{"formula": "paramontroseite VO2", "sg": "Pnma", "case": "Pt substituting for V, 1 in 8", "xc": "HSE06", "N(E) within ~0.4 eV of EF [states/eV per atom]": 0.003, "net magnetic moment of the simulation cell (spin only) [μ_B]": 7, "largest atomic spin magnetic moment [μ_B]": 0.902}
{"formula": "IrO6Sr4", "sg": "No. 167", "case": "substitutional tin on the iridium site (Sn_Ir), 1 in 4", "xc": "LDA", "net magnetic moment of the simulation cell (spin only) [μ_B]": 3, "largest atomic spin magnetic moment [μ_B]": 0.607}
{"formula": "Cu2GeTe3", "case": "slab model of the (010) surface, about 13 Å thick, with S for the outermost Te", "xc": "BEEF-vdW", "E_vac − EF [eV]": 5.01}
{"formula": "BiCa2O6Sb", "sg": "No. 146", "case": "substitutional tin on the bismuth site (Sn_Bi), 1 in 4", "xc": "HSE06", "remark": "doubtful: it includes the strain energy of another functional's geometry", "energy of substitution [eV]": 0.20}
{"formula": "Fe3Ni3Pt8In2", "sg": "Fmm2", "xc": "r2SCAN", "total magnetic moment per atom [μB/atom]": 0.90}
{"formula": "Pd2Y3", "sg": "No. 148", "case": "substitutional hafnium on the yttrium site (Hf_Y) (10-fold site), 1 in 18", "xc": "MACE-MPA-0 (machine-learned potential)", "energy of substitution [eV]": 0.70}
{"formula": "Cd2MgTe6Zn3", "sg": "No. 25", "case": "neutral missing zinc atom (v_Zn) (site 2 of 3), 24-atom cell, from the pure elements", "xc": "r2SCAN+D3(BJ)-ATM", "E_f [eV]": 2.79}
{"formula": "AuCu2Pd2", "sg": "No. 12", "xc": "HSE06", "remark": "doubtful: it includes the strain energy of another functional's geometry", "ΔHf [eV/atom]": -0.18}
{"formula": "In8P6AsSb", "sg": "Amm2", "case": "neutral In vacancy (next to 4 P), 32-atom cell", "xc": "r2SCAN", "average outward relaxation of the first-neighbor shell around the defect [Å]": -0.138, "greatest distance moved by any host atom [Å]": 0.150}
{"formula": "Ga4AlP5", "sg": "R3m", "case": "(11-20) surface, 5.8 Å film", "xc": "AM05", "remark": "doubtful: it includes the strain energy of another functional's geometry", "γ_surf [J m-2]": 0.90}
{"formula": "CaCoGe2Ni", "sg": "No. 119", "xc": "r2SCAN+rVV10", "N(E) within ~0.2 eV of EF [states/eV per atom]": 0.440, "near-EF spin polarization [%]": 16.06, "largest atomic spin magnetic moment [μ_B]": 1.073}
{"formula": "La2NiO6Ti", "sg": "No. 148", "xc": "PBEsol", "remark": "not the ground state", "hole effective mass (harmonic mean over directions) [m0]": 0.878, "largest atomic spin magnetic moment [μ_B]": 1.532, "measured": "La2NiO6Ti (P21/c): ordered moment = 2.05 μB (for Ni, 1.5 K, neutron powder diffraction)"}
{"formula": "Hf2NbSi8Ti", "sg": "No. 6", "case": "neutral missing silicon atom (v_Si) (site 4 of 8), 24-atom cell, from the pure elements", "xc": "HSE06", "remark": "doubtful: it includes the strain energy of another functional's geometry", "E_f [eV]": 1.19}
{"formula": "La2BiSn3O6Br3", "sg": "Cm", "xc": "MACE-MPA-0 (machine-learned potential)", "bulk modulus K [GPa]": 47}
{"formula": "La4PSe3", "sg": "No. 139", "xc": "r2SCAN+D3(BJ)-ATM", "average volume per atom [A^3/atom]": 28.0}
{"formula": "Cd2O4Sn", "sg": "No. 55", "case": "substitutional platinum on the cadmium site (Pt_Cd), 1 in 8", "xc": "r2SCAN", "energy of substitution [eV]": 2.50}
{"formula": "ScSe", "sg": "No. 194", "case": "(11-20) slab, 3.7 Å film", "xc": "r2SCAN", "N(E) within ~0.4 eV of EF [states/eV per atom]": 0.669}
{"formula": "As2In5N2P", "sg": "No. 44", "case": "(100) slab, 3.9 Å film", "xc": "HSE06", "electron affinity (EA) [eV]": 3.62}
{"formula": "Zn4Al", "sg": "R-3m", "xc": "PBEsol", "calculated band-gap energy [eV]": 0.00}
{"formula": "Ge4Pd5Pt4", "sg": "No. 2", "xc": "LDA", "N(E) within ~0.4 eV of EF [states/eV per atom]": 0.346}
{"formula": "ordered PtS0.5Se1.5", "sg": "No. 8", "case": "2D sheet, 1 layer", "xc": "rVV10", "remark": "doubtful", "VBM depth below vacuum [eV]": 6.01}
{"formula": "SrHOI", "sg": "Pnma", "xc": "PBEsol+D3(BJ)", "calculated direct gap Eg,dir [eV]": 3.678}
{"formula": "CN2NbZr2", "sg": "No. 139", "case": "neutral missing zirconium atom (v_Zr), 30-atom cell", "xc": "HSE06", "N(E) within ~0.4 eV of EF [states/eV per atom]": 0.183}
{"formula": "Pt4Cd3Al", "sg": "Fmmm", "xc": "SevenNet-0 (machine-learned potential)", "average volume per atom [A^3/atom]": 16.9}